Sc4Au3Cu (space group P4/mmm), +1.5% biaxial strain in the (001) plane / PBEsol / volume 18.6 Å3/atom
Sr3Hg2P4 (strontium mercury phosphide) (space group C2/m) / SOGGA / volume 23.6 Å3/atom
TiWO4 (titanium tungsten oxide) (space group C2/m) / PBEsol / volume 12.1 Å3/atom
BaTiSe3 (barium titanium selenide) (space group I4/mcm) / PBEsol / volume 24.7 Å3/atom
MnPd7 (space group I4/mmm) / MACE-MPA-0 (machine-learned potential) / volume 15.5 Å3/atom
TaFeNi2 (space group I4/mmm) / BEEF-vdW / volume 12.7 Å3/atom
Re2S2TeSe (space group Imm2) / r2SCAN / volume 20.4 Å3/atom
Au2Ge (gold germanide) (space group Fm-3m) / BLYP / volume 22.1 Å3/atom
fcc Fe (space group Fm-3m) / r2SCAN / volume 12.1 Å3/atom; vs experiment: volume = 11.58 Å³/atom (diffraction)
Sr2Cr2O5 (space group Pmmm), no spin / r2SCAN / volume 12.2 Å3/atom
Ta4Mo2C3 (space group P3m1) / HSE06 / volume 13.2 Å3/atom
Heusler VCo2Sn / PBEsol / volume 13.1 Å3/atom; vs experiment: volume = 13.46 Å³/atom (diffraction)
Ge3Sn3Si2 (space group Cm) / MACE-MPA-0 (machine-learned potential) / volume 26.5 Å3/atom
CO2 phase I / LDA / volume 12.2 Å3/atom; vs experiment: volume = 14.82 Å³/atom (150 K, diffraction)
BaSr2RhO5 (barium strontium rhodium oxide) (space group Immm) / r2SCAN / volume 15.1 Å3/atom
Ti4B3C (space group Pm-3m) / r2SCAN / volume 11.2 Å3/atom
CrMoCN (space group P3m1), biaxially strained by +2% in the (0001) plane / r2SCAN+rVV10 / volume 9.5 Å3/atom
Mg3WN4 (magnesium tungsten nitride) (space group C2/m), biaxially strained by -0.5% in the (001) plane / MACE-MPA-0 (machine-learned potential) / volume 12.7 Å3/atom
NbTi2SiC4 (space group P3m1) / PBEsol / volume 12.4 Å3/atom
ScSi2 (space group Cmcm) / PBEsol / volume 16.2 Å3/atom; vs experiment: ScSi2 (P6/mmm): volume = 14.97 Å³/atom (diffraction)
Ti2TaNbCo4Al4 (space group Cm) / SevenNet-l3i5 (machine-learned potential) / volume 14.0 Å3/atom
CsRb3Na2Li2Te4 (space group Fmm2) / HSE06 / volume 36.1 Å3/atom
AlB4N5 (space group I-4) / MS-PBEl / volume 6.8 Å3/atom
Hf2Pb2C (hafnium lead carbide) (space group R-3m) / PBEsol / volume 20.6 Å3/atom